Calculated properties

compound  symmetry  system  experiment  method  θD from the mean sound velocity [K]
In3PAs2  Imm2, orthorhombic  -  -  GFN1-xTB (tight binding)  200.8
Ga4PAs2Sb  Pmm2  -  -  GFN1-xTB (tight binding)  281.2
Ba2NbTiO6  P4/mmm, tetragonal  -  -  DFT-PBEsol  577.4
TiMo  Pm-3m, cubic  -  -  SevenNet-l3i5 (machine-learned potential)  335.1
ZrTaC2  P4/mmm  -  -  DFT-PBE  642.8
GeC3  P-4m2  -  -  GFN1-xTB (tight binding)  995.9
Ga5P2As2Sb  Imm2, orthorhombic  in the unit cell of Al5P2As2Sb  -  DFT-PBEsol  340.6
Y2Li2MgSn  P-6m2  -  -  DFT-PBE  296.4
Sn2GeSi  P21/m, monoclinic  -  -  MACE-MPA-0 (machine-learned potential)  213.6
InGa3Al2P6  Pm, monoclinic  -  -  SevenNet-l3i5 (machine-learned potential)  390.1
NaCl-type CuCl  -  -  CuCl (F-43m): Debye temperature = 179 K  DFT-PBEsol  188.6
Cu  -  -  Debye temperature = 347 K (compiled low-temperature limit)  DFT-PBE  346.7